DFT results

Compound, Symmetry, Theory, Cell volume per atom [Å^3/atom], lab value
cubic Laves phase Ir₂Y, -, r²SCAN+rVV10, 17.7, volume 17.75 Å³/atom (diffraction)
α-selenium(IV) oxide, -, B3LYP, 16.8, "volume 14.65 Å³/atom (173 K, diffraction)"
niobium metal, -, "r²SCAN, at 300 K with vibrations", 18.1, volume 17.98 Å³/atom (diffraction)
CuCrO2, R-3m, vdW-DF-cx, 10.6, volume 10.91 Å³/atom (diffraction)